First-principles data

Au6Cr2O8BrCl (space group P4mm) was studied in DFT (LDA), where its volume per atom equals 17 Å3/atom.
Within PET-OMat-S (machine-learned potential), W2CuLi2O8 (space group P-1, No. 2) (uniaxially strained by +3% along [100]) is found to have a strain energy Es of 4.014 meV atom⁻¹ and a uniaxial stress σ (positive in tension) of 3.737 GPa.
Within hybrid DFT (HSE06), GaInFeO4 (space group R3m, No. 160) (remark: not the ground state) is found to have a theoretical electronic band gap of 0.0 eV.
Within DFT (PBEsol), VP2O7 (space group P2_1/c, No. 14) (under biaxial strain of -0.8% in the (001) plane) (remark: doubtful) is found to have a N(E) within ~0.4 eV of EF of 0.306 states/eV per atom and a spin polarization ratio near the Fermi energy of 99.61 %.
Within DFT (LDA), orthorhombic GeS is found to have an electron effective mass m* of 0.19 mₑ.
A sheet of MoNbS4 was studied in PW91+SOC, where its N(E) within ~0.2 eV of EF equals 0.487 states/eV per atom.
Within MS2, M'-YTaO4 (space group P2/c) (at 5 GPa) is found to have a theoretical lowest direct bandgap of 4.568 eV. When YTaO4 (C2/c) at ambient pressure is measured, the band gap is 5.0 eV (transmittance).
Ge2SnMgO4 (space group P4mm, No. 99) (at 6 gigapascals) was studied in DFT (LDA), where its volume per atom equals 13 Å3/atom.
Within DFT (PBEsol), a sheet of CdH2O2 is found to have an electron effective mass m* of 0.44 mₑ.
ordered Si0.5Ge0.5 (space group Pmma, No. 51) (under biaxial strain of +3% in the (010) plane) was studied in DFT (r2SCAN), where its volume per atom equals 23 Å3/atom.
Al2GaIn2P5 (space group Cm, No. 8) was studied in MACE-MPA-0 (machine-learned potential), where its incompressibility equals 83 GPa.
Within DFT (PBE), BaGeO2S (space group P4/mmm, No. 123) is found to have a ρ of 5.552 g/cc, a ⟨dNN⟩ of 2.310 Å, a cell length a of 4.161 Å, a c-axis length of 4.732 Å and a Ge-site bond length averaged over the 4 nearest neighbours of 2.081 Å.
rock salt ScAs (space group Fm-3m, No. 225) (under biaxial strain of -1% in the (001) plane) was studied in PET-OMat-S (machine-learned potential) (remark: without LO-TO splitting), where its highest-frequency Γ mode without LO–TO splitting equals 233 cm^-1.
BaSrGa10 (space group P6/mmm) was studied in PET-OMAD-S (machine-learned potential), where its incompressibility equals 49 GPa.
Within DFT (PBE), NiPt2TiSi4 (space group Pm, No. 6) is found to have a cell length a of 5.514 Å, a lattice parameter b of 3.507 Å, a c-axis length of 6.122 Å, a ρ of 8.542 g/cc, a ⟨dNN⟩ of 2.417 Å and a β angle of the conventional unit cell of 90.16 degrees.
TaCrN2 (space group P4/mmm, No. 123) (ferromagnetic configuration) was studied in DFT (LDA), where its ΔHf equals -1.3 eV/atom.